Calculated properties

Compound  Space group  Case  Theory  Remark  Result  measured
CdI2-type TiTe2  -  -  PBEsol  without dispersion, so weakly bound layers or chains may lie too far apart; the lattice has imaginary phonons at 295 K in one or more functionals  unit cell dimension a 3.699 angstrom; cell length c 6.436 angstrom  a = 3.777, c = 6.498 Å (CdI2 type, X-ray diffraction)
wurtzite Ga0.75Sc0.25N with Gd on 16.7% of the cation sites  -  stress-free, one quasi-random Ga28Sc12Gd8N48 cell  r2SCAN  not checked against measurements  a-axis length 3.401 angstrom; cell length c 5.251 angstrom  -
Cr-doped polar orthorhombic Hf0.5Zr0.5O2 (Pca2₁) with Cr on 12.5% of cation sites and charge-compensating vacancies on 3.12% of O sites  -  stress-free, one quasi-random Hf14Zr14Cr4O62 cell  r2SCAN  not checked against measurements  a-axis length 5.254 angstrom; cell parameter b 5.028 angstrom; cell length c 5.058 angstrom  -
polar orthorhombic Hf0.5Zr0.5O2 (space group 29) with a cation-site Sn fraction of 6.25%  -  (001) film at +2% biaxial strain, one quasi-random Hf15Zr15Sn2O64 cell  LDA  not checked against measurements  a-axis length 5.305 angstrom; cell parameter b 5.095 angstrom; cell length c 4.957 angstrom  -
Li-Ga co-doped wurtzite ZnO with 25% Li and 25% Ga on the cation sites  -  stress-free, one quasi-random Zn24Li12Ga12O48 cell  HSE06  not checked against measurements  a-axis length 3.211 angstrom; cell length c 5.126 angstrom  -
rutile-based superlattice of TiO2 and HfO2 layered parallel to the (001) plane  -  3 and 3 cation planes in turn, stress-free, space group Amm2, the ideal rutile cell's axes a ≤ b  LDA  not checked against measurements; functionals give different space groups  unit-cell dimension a 4.680 angstrom; unit-cell edge length b 4.680 angstrom; unit-cell dimension c 3.061 angstrom; formula-unit volume 33.52 Å3; largest cell-angle deviation Δθ_max from 90° 0.3 °  -
Zn-Ti co-doped wurtzite AlN with 16.7% Zn and 16.7% Ti on the cation sites  -  (0001) film at 0% biaxial strain, one quasi-random Al32Zn8Ti8N48 cell  PBEsol  not checked against measurements  a-axis length 3.168 angstrom; cell length c 5.029 angstrom  -
orthorhombic YCoC2  Amm2  axes a < b < c  r2SCAN  -  unit cell dimension a 3.582 angstrom; cell parameter along the b axis 4.472 angstrom; cell length c 5.958 angstrom  a = 3.54, b = 4.52, c = 6.03 Å (on the paper's own axes)
wurtzite GaN containing 8.33 at.% scandium relative to total cations  -  (0001) film at +1% biaxial strain, one quasi-random Ga44Sc4N48 cell  PBEsol  not checked against measurements  a-axis length 3.242 angstrom; cell length c 5.165 angstrom  -
wurtzite AlN containing 41.7 at.% lutetium relative to total cations  -  stress-free, one quasi-random Al28Lu20N48 cell  HSE06  not checked against measurements  a-axis length 3.380 angstrom; cell length c 5.149 angstrom  -
polar orthorhombic (Pca21) ZrO2 with Y on 18.8% of the cation sites and compensating vacancies on 4.69% of the O sites  -  stress-free, one quasi-random Zr26Y6O61 cell  HSE06  not checked against measurements; the polar phase is strongly distorted; a more distorted form of the stress-free polar phase is lower  a-axis length 5.243 angstrom; cell parameter b 5.123 angstrom; cell length c 5.160 angstrom  -
hexagonal BaZrSe3  -  -  r2SCAN  without dispersion, so weakly bound layers or chains may lie too far apart  unit cell dimension a 7.210 angstrom; cell length c 6.433 angstrom  -
RP-structured Sr5Ti4O13  -  (001) film clamped to the lattice of SrRuO3, space group Ccc2, the ideal Ruddlesden-Popper cell's axes a ≤ b  r2SCAN+rVV10  not checked against measurements; its symmetry isn't settled  unit-cell dimension a 3.910 angstrom; unit-cell edge length b 3.910 angstrom; unit-cell dimension c 35.780 angstrom; formula-unit volume 273.46 Å3; average M–X–M angle between connected octahedra 177.7 °  -
Be-doped rock-salt MgO (12 Be replacing Mg in 16 formula units)  -  lowest arrangement found, stress-free, space group I4132, pseudocubic axes a ≤ b ≤ c  PBEsol  not checked against measurements; the rock-salt cell is probably only metastable; the structure is a saddle, not a minimum  unit-cell dimension a 3.790 angstrom; unit-cell edge length b 3.790 angstrom; unit-cell dimension c 3.790 angstrom; formula-unit volume 13.61 Å3  -
Mg-Si co-doped wurtzite AlN with 16.7% Mg and 16.7% Si on the cation sites  -  (0001) film at +3% biaxial strain, one quasi-random Al32Mg8Si8N48 cell  r2SCAN  not checked against measurements  a-axis length 3.214 angstrom; cell length c 4.894 angstrom  -
sphalerite-structure GaN:Lu (50 at.% of cations)  -  stress-free, one quasi-random Ga24Lu24N48 cell  r2SCAN+rVV10  not checked against measurements  a-axis length 4.790 angstrom  -
perovskite CaTiO3 with 2 Sc substituting for Ti and 1 O vacancy per 8 formula units  -  lowest arrangement found, stress-free, space group P1, pseudocubic axes a ≤ b ≤ c  r2SCAN+rVV10  not checked against measurements  unit-cell dimension a 3.832 angstrom; unit-cell edge length b 3.834 angstrom; unit-cell dimension c 3.905 angstrom; formula-unit volume 57.37 Å3; average M–X–M angle between connected octahedra 151.4 °; largest cell-angle deviation Δθ_max from 90° 0.4 °  -
B4-type AlN with 33.3% of its cation sites occupied by Sc, columnar dopant ordering along the c axis  -  stress-free, Al32Sc16N48 cell  r2SCAN  -  a-axis length 3.262 angstrom; cell length c 5.023 angstrom  -
polar orthorhombic (Pca21) ZrO2 with Gd on 6.25% of the cation sites and compensating vacancies on 1.56% of the O sites  -  (001) film at -3% biaxial strain, one quasi-random Zr30Gd2O63 cell  r2SCAN  not checked against measurements  a-axis length 5.133 angstrom; cell parameter b 4.946 angstrom; cell length c 5.243 angstrom  -
orthorhombic YPd2Si  Pnma  axes c < b < a  r2SCAN  -  unit cell dimension a 7.338 angstrom; cell parameter along the b axis 6.931 angstrom; cell length c 5.510 angstrom  -
Sc-doped polar orthorhombic ZrO2 (Pca2₁) with Sc on 6.25% of cation sites and charge-compensating vacancies on 1.56% of O sites  -  (111) film at +3% biaxial strain, one quasi-random Zr30Sc2O63 cell  r2SCAN  not checked against measurements; the polar phase is strongly distorted  a-axis length 5.340 angstrom; cell parameter b 5.134 angstrom; cell length c 5.150 angstrom  -
NiAs-type PtPb  -  -  PBEsol  -  unit cell dimension a 4.298 angstrom; cell length c 5.478 angstrom  a = 4.25, c = 5.46 Å (NiAs type (B8))
cubic CoSi2  Fm-3m  fluorite-type structure, under a constant hydrostatic tension of 2 GPa  RPBE  -  unit cell dimension a 5.407 angstrom  CoSi2 (Fm-3m) at ambient pressure: a = 5.365 Å
wurtzite GaN containing 16.7 at.% boron relative to total cations  -  (0001) film at +1% biaxial strain, one quasi-random Ga40B8N48 cell  PBEsol  not checked against measurements  a-axis length 3.105 angstrom; cell length c 5.002 angstrom  -
rutile-phase TiO2  -  (001) film at +1% biaxial strain, space group I212121, the ideal rutile cell's axes a ≤ b  r2SCAN+rVV10  not checked against measurements; its symmetry isn't settled  unit-cell dimension a 4.630 angstrom; unit-cell edge length b 4.630 angstrom; unit-cell dimension c 2.934 angstrom; formula-unit volume 31.45 Å3  -
sphalerite-structure AlN:Lu (25 at.% of cations)  -  stress-free, one quasi-random Al36Lu12N48 cell  LDA  not checked against measurements  a-axis length 4.513 angstrom  -
halite-type Al0.75Sc0.25N with indium replacing 4.17% of the host cations  -  stress-free, one quasi-random Al34Sc12In2N48 cell  r2SCAN  not checked against measurements  a-axis length 4.206 angstrom  -
anatase TiO2 supercell of 8 formula units with 1 Al substituting for Ti and 1 Cl for O  -  lowest arrangement found, stress-free, space group P1, the ideal anatase cell's axes a ≤ b  LDA  not checked against measurements  unit-cell dimension a 3.717 angstrom; unit-cell edge length b 3.846 angstrom; unit-cell dimension c 9.419 angstrom; formula-unit volume 33.66 Å3; largest cell-angle deviation Δθ_max from 90° 0.4 °  -
LaCu2  P6/mmm  -  r2SCAN  -  unit cell dimension a 4.2993 angstrom; cell length c 3.8693 angstrom  a = 4.345, c = 3.819 Å (diffraction)
orthorhombic ZrSb2  Pnnm  axes c < a < b  r2SCAN  -  unit cell dimension a 10.055 angstrom; cell parameter along the b axis 15.057 angstrom; cell length c 3.927 angstrom  a = 9.967, b = 14.968, c = 3.881 Å (diffraction, on the paper's own axes)
hexagonal Lu6MoSb2  P-62m  -  r2SCAN  without dispersion, so weakly bound layers or chains may lie too far apart  unit cell dimension a 7.928 angstrom; cell length c 4.276 angstrom  a = 7.935, c = 4.263 Å (diffraction)
tetragonal Be4B  P4/nmm  -  r2SCAN  -  unit cell dimension a 3.349 angstrom; cell length c 6.999 angstrom  a = 3.38, c = 7.06 Å (295 K)